DFT results

NaLiCdO2 (space group C2/m) (+1.5% biaxial strain in the (001) plane) was studied in PBEsol (remark: without LO-TO splitting), where its highest optical phonon frequency at Γ equals 538 cm⁻¹.
Within r2SCAN+D4, CsCaP (space group P4/nmm) (+0.5% biaxial strain in the (001) plane) (remark: without LO-TO splitting) is found to have a highest optical phonon frequency at Γ of 244 cm⁻¹.
Within r2SCAN, Y2LuAlO (space group P4/mmm) (at 10 GPa) (remark: without LO-TO splitting) is found to have a highest optical phonon frequency at Γ of 504 cm⁻¹.
Within r2SCAN, HfSe (space group P-6m2) (on the lattice of TiSe) (remark: without LO-TO splitting) is found to have a highest optical phonon frequency at Γ of 277 cm⁻¹.
Within PET-OMAD-S (machine-learned potential), MgSc2Sn (space group P4/mmm) (remark: without LO-TO splitting) is found to have a highest optical phonon frequency at Γ of 261 cm⁻¹.
Zr$_3$S$_2$Se$_2$Te$_2$ (space group P3m1) was studied in rVV10 (remark: without LO-TO splitting), where its highest optical phonon frequency at Γ equals 286 cm⁻¹.
Within PET-OMat-S (machine-learned potential), CaZn$_3$Ge (space group P4mm) (remark: without LO-TO splitting) is found to have a highest optical phonon frequency at Γ of 216 cm⁻¹.
KYS2 (space group R-3m) was studied in PET-OMAD-S (machine-learned potential) (remark: without LO-TO splitting), where its highest optical phonon frequency at Γ equals 266 cm⁻¹.
BaLa$_2$Pt (space group R3m) was studied in r2SCAN (remark: without LO-TO splitting), where its highest optical phonon frequency at Γ equals 122 cm⁻¹.
chalcopyrite CuBS$_2$ (+1% uniaxial strain along [110], other dimensions held) was studied in r2SCAN (remark: without LO-TO splitting), where its highest optical phonon frequency at Γ equals 651 cm⁻¹.
CoB (space group Pnma) (+1.6% biaxial strain in the (001) plane) was studied in HISS (remark: without LO-TO splitting), where its highest optical phonon frequency at Γ equals 705 cm⁻¹.
Within r2SCAN, BaLaZn2Si2 (space group P-3m1) (+2% biaxial strain in the (0001) plane) (remark: without LO-TO splitting) is found to have a highest optical phonon frequency at Γ of 274 cm⁻¹.
Within SevenNet-l3i5 (machine-learned potential), FePb3SeTe3 (space group R3m) (remark: not the ground state; without LO-TO splitting) is found to have a highest optical phonon frequency at Γ of 156 cm⁻¹.
HfPt$_2$Au (space group I4/mmm) was studied in PBEsol (remark: without LO-TO splitting), where its highest optical phonon frequency at Γ equals 150 cm⁻¹.
Within r2SCAN, Mo2RhCo (space group Pmmm) (+1.2% uniaxial strain along [001]) (remark: without LO-TO splitting) is found to have a highest optical phonon frequency at Γ of 230 cm⁻¹.
Within PBEsol, α-SnS (space group Pnma) (-1% uniaxial strain along [001]) (remark: doubtful: it relaxed to a cell whose proportions differ from the given one's by over 8%; without LO-TO splitting) is found to have a highest optical phonon frequency at Γ of 275 cm⁻¹.
K3ZnF6 (space group P-1) was studied in r2SCAN (remark: without LO-TO splitting), where its highest optical phonon frequency at Γ equals 455 cm⁻¹.
PdNi$_2$Tl (space group P4/mmm) was studied in PBEsol (remark: without LO-TO splitting), where its highest optical phonon frequency at Γ equals 226 cm⁻¹.
Within PBEsol, ScTi$_3$Ag$_4$ (space group I4mm) (remark: without LO-TO splitting) is found to have a highest optical phonon frequency at Γ of 280 cm⁻¹.
Within PBEsol, In3AlP2As2 (space group Pmm2) (remark: without LO-TO splitting) is found to have a highest optical phonon frequency at Γ of 384 cm⁻¹.
Within PBEsol, YZn2Ga2 (space group I4/mmm) (at 3 GPa) (remark: without LO-TO splitting) is found to have a highest optical phonon frequency at Γ of 279 cm⁻¹.
FrPtF$_6$ (space group R$\bar{3}$m) (+1% biaxial strain in the (0001) plane) was studied in r2SCAN (remark: without LO-TO splitting), where its highest optical phonon frequency at Γ equals 628 cm⁻¹.
Within r2SCAN, HgZnS2 (space group R3m) (remark: without LO-TO splitting) is found to have a highest optical phonon frequency at Γ of 326 cm⁻¹.
Within r2SCAN, LaAsO3 (space group R3m) (remark: without LO-TO splitting) is found to have a highest optical phonon frequency at Γ of 750 cm⁻¹.
Within r2SCAN, Pt$_5$GaP (space group P4/mmm) (-1.5% uniaxial strain along [110]) (remark: without LO-TO splitting) is found to have a highest optical phonon frequency at Γ of 358 cm⁻¹.
Within PET-MAD-S 1.6+D3(BJ) (machine-learned potential), BaMgH$_2$O$_2$At$_2$ (space group Cm) (remark: doubtful: it relaxed to a cell whose proportions differ from the given one's by over 8%; without LO-TO splitting) is found to have a highest optical phonon frequency at Γ of 3653 cm⁻¹.
Within r2SCAN, zinc-blende ZnS (space group F$\bar{4}$3m) (remark: without LO-TO splitting) is found to have a highest optical phonon frequency at Γ of 273 cm⁻¹. Experiment gives it a highest zone-centre phonon of 278 cm⁻¹ (at 16 K, by Raman scattering).
Within r2SCAN, BiNbO$_4$ (space group C2/c) (-1% biaxial strain in the (001) plane) (remark: without LO-TO splitting) is found to have a highest optical phonon frequency at Γ of 753 cm⁻¹. Experimentally, unstrained BiNbO4 (Pnna) has a highest zone-centre phonon of 894 cm⁻¹ (powder, Raman scattering at room temperature).
Ag$_2$CdSnS$_4$ (space group Pm) (+4.5% uniaxial strain along [100]) was studied in r2SCAN (remark: without LO-TO splitting), where its highest optical phonon frequency at Γ equals 349 cm⁻¹.
FeBi2 (space group I4/mcm) was studied in r2SCAN (remark: without LO-TO splitting), where its highest optical phonon frequency at Γ equals 117 cm⁻¹.
PbF$_3$ (space group Fm$\bar{3}$m) (on the lattice of SnF3) was studied in r2SCAN (remark: without LO-TO splitting), where its highest optical phonon frequency at Γ equals 549 cm⁻¹.
ordered Nb$_3$Mo$_{0.5}$W$_{1.5}$ (space group Amm2) was studied in PET-MAD-S 1.6 (machine-learned potential) (remark: without LO-TO splitting), where its highest optical phonon frequency at Γ equals 208 cm⁻¹.